Within PET-OMAD-S (machine-learned potential), Li6CuGa (P-6m2, no. 187) (remark: without LO-TO splitting) is found to have a highest Γ-point phonon frequency of 428 cm-1.

Sn2Ge3Se2Te3 (Cm, no. 8) ((001) in-plane biaxial strain of +1.5%) was studied in PET-OMAD-S (machine-learned potential), where its total energy per atom referenced to zero strain equals 2.744 meV atom⁻¹ and its half-trace of the in-plane stress tensor (compression negative) equals 1.058 GPa.

Within GGA-PBE, PbCaRu2O6 (I-42m, no. 121) (uniaxial strain ε = -2% along [100]) is found to have a calculated energy band gap of 0.00 eV.

Within DFT-LDA, WSb2 (Pnnm, no. 58) is found to have a calculated energy band gap of 0.00 eV.

Within WC, Pb2ZrRuO6 (P4/mmm, no. 123) is found to have a magnetization M of 0.17 μB/atom.

Ti2SiPb (P-6m2, no. 187) ((0001) plane strained biaxially by -1.5%, remaining dimensions unchanged) was studied in r2SCAN+rVV10, where its density of states within about 0.2 eV of the Fermi energy equals 0.601 states/eV per atom.

Within HSE, layered Li2MnO3 (C2/m) is found to have a calculated direct band gap of 4.273 eV and a largest atomic spin magnetic moment of 2.872 μB. In experiments on it, the band gap is 2.17 eV (powder, diffuse reflectance) and the ordered moment is 2.29 μB (monoclinic layered honeycomb, single crystal, for Mn, 10 K, single-crystal neutron diffraction).

CaCo2P2 (I4/mmm, no. 139) was studied in PBE+D2 (remark: doubtful: it includes the strain energy of another functional's geometry), where its ΔE_f equals -0.91 eV per atom.

GaAlN2 (R-3m, no. 166) was studied in r²SCAN, where its lowest optical phonon frequency at Γ (imaginary shown as negative) equals 132.6 cm-1.

CaSrTi2O6 (P4/mmm) was studied in RPBE, where its average electron effective mass equals 0.58 m₀.

Within GW (G0W0@PBE), rhombohedral KNbO3 (R3m) (-0.8% uniaxial strain along [11-20]) is found to have a calculated direct band gap of 4.602 eV.

YInAlN3 (I4mm, no. 107) was studied in GGA-PBE (remark: doubtful), where its average electron effective mass equals 0.20 m₀.

In2GaSbAs2 (P3m1, no. 156) was studied in PET-MAD-S 1.6 (machine-learned potential), where its volume equals 28.6 Å^3/atom.

GaAl2As3 (P3m1, no. 156) was studied in HSE06@PBE, where its calculated direct band gap equals 1.853 eV.

Within GGA-PBE, Ni4AlAs3 (P-3m1) (P-3m1 order with 12% unlike pairs) is found to have a density of states within about 0.4 eV of the Fermi energy of 0.521 states/eV per atom.

Within GGA-PBEsol, SnHfSiO6 (P2) (+1.5% uniaxial strain along [010]) (remark: doubtful) is found to have a hole effective mass (harmonic mean over directions) of 3.247 m₀.

Within PBE+D3, a 2D sheet of Ge2CO2 (both in-plane lattice constants changed by -3%) is found to have a total energy per atom referenced to zero strain of 20.79 meV atom⁻¹ and an average in-plane stress (tensile positive) of -6.067 N/m.

Within MACE-MPA-0+D3(BJ) (machine-learned potential), Zn4GeSiO8 (I-4) (remark: without LO-TO splitting) is found to have a highest Γ-point phonon frequency of 856 cm-1.

Ge3Si (P3m1) (-0.75% biaxial strain in the (0001) plane) was studied in GFN1-xTB (tight binding), where its volume equals 23.5 Å^3/atom.

inverse perovskite strontium lithium hydride (Pm-3m, no. 221) was studied in HSE06@PBE, where its calculated direct band gap equals 4.048 eV.

Within MACE-MPA-0 (machine-learned potential), Sr2MgReS6 (Fm-3m, no. 225) (initial space group I4/mmm) is found to have a ΔE_f of -0.97 eV per atom.

Bi2TeI (R-3m, no. 166) ((0001) in-plane biaxial strain of -0.75%) was studied in PBE+D3(BJ), where its strain component in the direction normal to (0001) equals 0.992 %.

BaTiO3 (barium titanate) (Amm2, no. 38) (uniaxial strain ε = +2% along [010]) was studied in rigid-ion Morse (force field) (remark: doubtful), where its total energy per atom referenced to zero strain equals 3.539 meV atom⁻¹ and its σ_uniaxial (tensile > 0) equals 4.346 GPa.

Within GGA-PBE, Ga4P3As (Cm, no. 8) (uniaxial [010] strain of +3%, laterally clamped) is found to have an average nearest-neighbor distance of 2.404 angstrom, a shortest bond length from P to its first coordination sphere of 2.383 angstrom and a longest P–neighbour distance in the first coordination sphere of 2.441 angstrom.